Calculated properties

1. InGaSe2 (space group R3m): DFT-LDA compression modulus 31 GPa
2. VMnSr2O6 (space group P4/mmm, No. 123): PET-OMat-S (machine-learned potential) compression modulus 109 GPa
3. Hf2Ba2N3F3 (space group P-4m2, No. 115): PET-MAD-S 1.6+D3(BJ) (machine-learned potential) compression modulus 129 GPa
4. GaIn5Sb6 (space group Pm, No. 6): PET-OMat-S (machine-learned potential) compression modulus 40 GPa
5. CSi3O8 (space group C2, No. 5): SevenNet-l3i5+D3(BJ) (machine-learned potential) compression modulus 33 GPa
6. AlGaN2 (space group R-3m): GGA-PBE compression modulus 231 GPa
7. HgZnSe2 (space group P3m1): PET-OMat-S (machine-learned potential) compression modulus 48 GPa
8. Sn2NiPt (space group P-3m1, No. 164): GGA-PBE compression modulus 117 GPa
9. Zn2NaBaGe2 (space group P-6m2, No. 187): MACE-MPA-0 (machine-learned potential) (remark: doubtful: it relaxed to a cell whose proportions differ from the given one's by over 8%) compression modulus 36 GPa
10. InBi (space group P63/mmc): WC compression modulus 48 GPa
11. ordered Sn0.5Ge0.5S0.5Se0.5 (space group P3m1, No. 156): DFT-LDA compression modulus 32 GPa
12. iron mononitride (space group Fm-3m, No. 225): MACE-MPA-0 (machine-learned potential) (remark: not the ground state) compression modulus 86 GPa; vs measured: FeN (P63/mmc): bulk modulus = 198 GPa (synchrotron powder XRD in a diamond anvil cell)